Computed values

crystal	symmetry	theory	remark	highest phonon wavenumber at q = 0 (without LO–TO splitting) [cm⁻¹]	experiment
cubic MgPb2TeO6	-	DFT (r2SCAN)	has imaginary modes; without LO-TO splitting	769	highest zone-centre phonon 761 cm⁻¹ (powder, Raman)
CuAg2SbS4	I-42m	DFT (r2SCAN)	without LO-TO splitting	327	-
Y2B3C2	Cmmm	DFT (r2SCAN)	without LO-TO splitting	1585	-
In2BiSbTe4	P2/m	r2SCAN+rVV10	without LO-TO splitting	117	-
MgLi2GeO4	Pmn21	DFT (r2SCAN)	without LO-TO splitting	772	-
ordered Ba0.8Sr0.2S	Immm	r2SCAN+rVV10	without LO-TO splitting	247	-
BaTe	Pm-3m	r2SCAN+rVV10	without LO-TO splitting	74	-
AlAsS4	I222	r2SCAN+rVV10	without LO-TO splitting	505	-
LaSeO3F	P21/m	DFT (r2SCAN)	without LO-TO splitting	844	-
CoRb2S2	Ibam	r2SCAN+rVV10	without LO-TO splitting	311	-
Ru3W	P63/mmc	DFT (r2SCAN)	without LO-TO splitting	250	-
Ba2OSe	Pnma	r2SCAN+rVV10	without LO-TO splitting	410	-
Co2CaO4	Pnma	r2SCAN+U	without LO-TO splitting	686	-
TiMnSr3O7	I4mm	r2SCAN+U	without LO-TO splitting	673	-
MoYO4	C2/c	PBEsol+U	without LO-TO splitting	792	-
SnKAs	P63mc	r2SCAN+rVV10	without LO-TO splitting	223	-
EuLiPS4	I41/acd	DFT (r2SCAN)	without LO-TO splitting	583	-
TmSeO3Cl	Pnma	DFT (r2SCAN)	without LO-TO splitting	881	-
MgCaGe	Pnma	DFT (r2SCAN)	without LO-TO splitting	274	-
Pt3Ge	I4/mcm	DFT (r2SCAN)	has imaginary modes; without LO-TO splitting	245	-
CdCl2-type CdBr2	R-3m	r2SCAN+rVV10	without LO-TO splitting	164	-
AuMnO3	P21/m	r2SCAN+U	without LO-TO splitting	745	-
ordered Mg0.125Cd0.875O	P3m1	DFT (r2SCAN)	without LO-TO splitting	513	-
Bi4SiSe7	P-3m1	r2SCAN+rVV10	has imaginary modes; without LO-TO splitting	245	-
Mg2P2Se6	C2/m	r2SCAN+rVV10	without LO-TO splitting	497	-
Nb5B6	Cmmm	DFT (r2SCAN)	without LO-TO splitting	752	-
Ga2AuCuO4	P-6m2	DFT (r2SCAN)	without LO-TO splitting	743	-
Sr2GdMoO6	P21/c	r2SCAN+U	without LO-TO splitting	769	-
holmium aluminum garnet (Al5Ho3O12)	-	DFT (r2SCAN)	without LO-TO splitting	875	-
BaI2·2H2O	C2/c	DFT (r2SCAN)	without LO-TO splitting	3561	-
double perovskite LiSr2ReO6	Fm-3m	DFT (r2SCAN)	has imaginary modes; without LO-TO splitting	852	-
PtCs2O2	I4/mmm	r2SCAN+rVV10	without LO-TO splitting	775	-